Task: estimate the HSE06 with spin-orbit coupling result for monoclinic gallium sesquiselenide (based on the r2SCAN crystal structure).
Answer: calculated bandgap 2.05 eV
Experiment gives it a band gap of 2.04 eV (β, 77 K, indirect, electroabsorption).

Q: What does r²SCAN0 give for T′-neodymium copper oxide (remark: without LO-TO splitting)?
A: The highest Γ-point phonon frequency is 536 cm-1.
In experiments on it, the highest zone-centre phonon is 511 cm⁻¹ (tetragonal T' structure, single crystal, infrared reflectivity).

Task: estimate the r²SCAN with independent particles and HSE06's gap, at 589 nm result for zirconium(IV) silicate [I4_1/amd, #141] (based on the r2SCAN crystal structure).
Answer: index of refraction (n) 1.91 and n_max − n_min 0.0591
Experimentally, it has a refractive index of 1.925 (zircon, at 589 nm) and a size of the birefringence of 0.059 (zircon, at 589 nm, high type).

Task: estimate the DFT (PBEsol) result for YFe3 [R-3m, #166].
Answer: formation energy -0.04 eV/atom

Q: What does B3LYP give for Ag3CuS2 [I41/amd]?
A: The volume is 22.2 Å³ per atom.
In the lab, it shows a volume of 18.41 Å³/atom (diffraction).

Task: estimate the PET-OMATPES (a learned potential that was trained on r²SCAN), at its own relaxed structure and not DFT's result for Co2B [I4/mcm].
Answer: formation energy -0.19 eV/atom

Task: estimate the BEEF-vdW result for monazite-type lead(II) chromate.
Answer: formation energy -1.72 eV/atom
As measured, it has a formation enthalpy of -1.58 eV/atom (monoclinic).

Q: What does RPBE give for baghdadite (Ca3ZrSi2O9) (remark: of the electrons alone, at long wavelengths)?
A: The index of refraction (n) is 1.80 and the n_max − n_min is 0.0347.
Experiment gives it a refractive index of 1.658 (baghdadite, single crystal, at 589 nm, middle principal value, natural, about 11% Ti on Zr site).

Task: estimate the r2SCAN meta-GGA result for rock-salt lithium chloride [Fm-3m, #225].
Answer: elastic stiffness coefficient c33 60.8 GPa, elastic stiffness coefficient c44 27.4 GPa and elastic stiffness coefficient c66 27.4 GPa
In experiments on it, the C44 is 24.9 GPa (rock salt, single crystal).

Task: estimate the LAK result for titanium(II) bromide [P-3m1, #164].
Answer: spin moment at the Ti site 1.59 μB

Task: estimate the BEEF-vdW result for ferrous orthotitanate [Imma, #74].
Answer: calculated bandgap 0.00 eV
In the lab, Fe2TiO4 (Fd-3m) shows a band gap of 2.12 eV.

Q: What does HSE06+D3 give for Li2ZnSnSe4 [Pc, #7]?
A: The formation energy is -0.94 eV/atom.